Simulation summary

compound; space group; system; method; remark; highest zone-center phonon frequency [cm⁻¹]; observed
rhombohedral ordered Sn₀.₅Si₀.₅C; R3m; -; optB88-vdW; without LO-TO splitting; 782; -
rhombohedral In₂Ga₂AlSb₅; R3m; +0.75% biaxial strain in the (0001) plane; PBE; without LO-TO splitting; 298; -
monoclinic WMo₅N₆; C2/m; -; PET-OMAD-S (machine-learned potential); without LO-TO splitting; 629; -
zinc-blende SnC; F-43m; -; PBE; without LO-TO splitting; 536; -
orthorhombic TiSiO₄; Cmmm; on the lattice of SnSiO4; PBEsol; without LO-TO splitting; 753; -
L12 AuAg₃; -; -; PBE; without LO-TO splitting; 154; -
CsCl-type FeCo; -; -; PBEsol; without LO-TO splitting; 249; -
tetragonal ordered Zn₀.₅Cd₀.₅O; P4/mmm; +1.2% biaxial strain in the (100) plane; LDA; without LO-TO splitting; 479; -
hexagonal FePt₉; P-6m2; -; EAM (force field); without LO-TO splitting; 251; -
B1 HfN; -; -1.5% biaxial strain in the (001) plane, other dimensions held; PET-OMat-S (machine-learned potential); without LO-TO splitting; 517; -
trigonal Cd₃S₂Se; P3m1; -2% biaxial strain in the (0001) plane; PBE; without LO-TO splitting; 285; -
Ba4Zr3SnO12; P4/mmm; +2% biaxial strain in the (001) plane, other dimensions held; r2SCAN; without LO-TO splitting; 712; -
trigonal Ge₃SSe₂; P-3m1; -; PBE; without LO-TO splitting; 219; -
trigonal Pb₂ZrVS₆; P-3m1; -; SevenNet-l3i5 (machine-learned potential); without LO-TO splitting; 365; -
hexagonal ThAu₂; P6/mmm; -; MACE-MPA-0 (machine-learned potential); without LO-TO splitting; 131; -
tetragonal ordered Si₀.₅Ge₀.₅; I-4m2; -; PBEsol; without LO-TO splitting; 471; Si0.5Ge0.5 (diamond-type random alloy, Fd-3m): highest zone-centre phonon 490 cm⁻¹ (film, 300 K, Raman scattering)
tetragonal ordered Ga₀.₅Al₀.₅Sb; P-4m2; +3% uniaxial strain along [110], other dimensions held; LDA; without LO-TO splitting; 322; -
cubic Sr₂PdWO₆; Fm-3m; -; PET-OMat-S (machine-learned potential); without LO-TO splitting; 819; -
InGaS3; R3c; -1.5% biaxial strain in the (0001) plane; r2SCAN; without LO-TO splitting; 366; -
Ga2AlN3; P3m1; +3% biaxial strain in the (0001) plane; PBEsol; without LO-TO splitting; 725; -
half-Heusler YPtSb; -; +2% biaxial strain in the (001) plane; PBEsol; without LO-TO splitting; 187; -
chalcopyrite ZnGeAs₂; -; -; PBE; without LO-TO splitting; 256; highest zone-centre phonon 276 cm⁻¹ (room-temperature micro-Raman)
In₂S₃; -; nanosheet; PBE; without LO-TO splitting; 279; -
tetragonal YScN₂; P4/mmm; +0.8% uniaxial strain along [110]; PBE; without LO-TO splitting; 515; -
zinc-blende InP; F-43m; -; PBE; without LO-TO splitting; 286; highest zone-centre phonon 304 cm⁻¹ (at room temperature, by Raman scattering, on a single crystal)
rutile SnO2; P42/mnm; +1.5% biaxial strain in the (001) plane, other dimensions held; LDA; without LO-TO splitting; 709; unstrained SnO2 (rutile (cassiterite), P42/mnm): highest zone-centre phonon 773 cm⁻¹ (Raman)
hexagonal ZrSiC₂; P6₃mc; -; PET-OMat-S+D3(BJ) (machine-learned potential); without LO-TO splitting; 829; -
α-CsCl; Pm-3m; -; LDA; without LO-TO splitting; 112; CsCl (Pm-3m): highest zone-centre phonon 101 cm⁻¹ (film, far-infrared transmission)
rhombohedral ordered Mg₀.₅Zn₀.₅O; R-3m; +2.4% biaxial strain in the (0001) plane; PBE+D3; "doubtful; without LO-TO splitting"; 509; -
monoclinic Ge₃CO₈; C2; -; SevenNet-0+D3(BJ) (machine-learned potential); without LO-TO splitting; 1032; -
tetragonal MoAl₃; I4/mmm; -; MACE-MPA-0 (machine-learned potential); without LO-TO splitting; 325; -
omega-phase Nb; -; -; rev-vdW-DF2; without LO-TO splitting; 191; -